Task: estimate the PBE0@PBE result for AlGaO3 in Cm, monoclinic.
Answer: calculated energy gap 5.50 eV
Measurements on AlGaO3 (alloy, R-3c) find a band gap of 6.45 eV (film, XPS energy-loss onset).

Task: estimate the PBE+D3(BJ) result for VPt2Se6 in P-3m1, trigonal.
Answer: density 8.427 g/cm3, mean NN distance 2.518 Å, a-axis length 3.680 Å, lattice parameter c 15.37 Å and average nearest-neighbor distance at the 6-coordinate V site 2.546 Å

Q: What does GFN1-xTB (tight binding) give for LiAg3I4 in C2/m, monoclinic (remark: doubtful)?
A: The hole effective mass (harmonic mean over directions) is 0.475 m₀.

Task: estimate the GGA-PBEsol result for MgLa6Si in P4/mmm.
Answer: E_form -0.17 eV/atom

Task: estimate the HSE result for an atomically thin sheet of Mg2SiSe6S (-0.75% in-plane biaxial strain) (remark: doubtful: the cells may differ in a second way, such as a distortion that only some of them made, so their differences needn't come from the stated change).
Answer: calculated energy gap 1.82 eV

Q: What does PET-OMAD-S (machine-learned potential) give for Zr2MoN3 in P-3m1, trigonal?
A: The cell volume per atom is 11.1 A^3/atom.

Task: estimate the SevenNet-l3i5 (machine-learned potential) result for KLi2AsO4 in I-42m.
Answer: elastic modulus C44 29.57 GPa, νH 0.260, polycrystalline longitudinal elastic wave velocity vl 5.388 km/s, isotropic aggregate VS 3.067 km/s and Debye temperature ΘD from the average sound velocity 430.2 K

Task: estimate the rVV10 result for MoSSe in P-6m2 (remark: doubtful: it includes the strain energy of another functional's geometry).
Answer: E_form -0.75 eV/atom

Q: What does GGA-PBE give for Nb5VN3 in Cm, monoclinic?
A: The d_min(Nb–first shell) is 2.129 Å and the d_max from Nb to its first coordination shell is 2.208 Å.

Task: estimate the PBE+D3(BJ) result for Mo2Ti2S7Se in P3m1, trigonal.
Answer: E_form -1.09 eV/atom

Q: What does GGA-PBE give for Tl4PbI6 in Pbam?
A: The calculated energy gap is 2.05 eV.
Experimentally, it has a band gap of 2.35 eV (295 K, optical absorption edge).

Task: estimate the PBE+D3(BJ) result for NbReS2Se2 in P3m1, trigonal.
Answer: E_form -0.64 eV/atom

Q: What does EAM (force field) give for L12 Au3Cu (+2% axial strain in the [001] direction)?
A: The minimum optical phonon frequency ω_min at the Γ point (imaginary modes negative) is 78.63 1/cm.

Task: estimate the GGA-PBEsol result for thorium dioxide in Fm-3m, cubic.
Answer: minimum optical phonon frequency ω_min at the Γ point (imaginary modes negative) 280.5 1/cm, average ε∞ 4.904, orientationally averaged refractive index in the long-wavelength limit 2.215 and double refraction (ne − no) 0.000
Experiment gives it an electronic permittivity of 4.7 (295 K, infrared ellipsometry) and a refractive index of 2.2 (thorianite, fluorite type, at 589 nm, natural mineral, index varies).

Q: What does GFN1-xTB (tight binding) give for Al2PAs in R3m, rhombohedral (biaxially strained by +1% in the (0001) plane, cell otherwise fixed)?
A: The total energy per atom referenced to zero strain is 2.184 meV/atom and the ⟨σ∥⟩ (tension positive) is 1.586 GPa.

Task: estimate the HSEsol result for h-boron nitride.
Answer: calculated direct gap Eg,dir 4.810 eV
Experimentally, BN (hexagonal (layered), P63/mmc) has a smallest direct gap of 6.42 eV (film, 300 K, photocurrent excitation spectroscopy).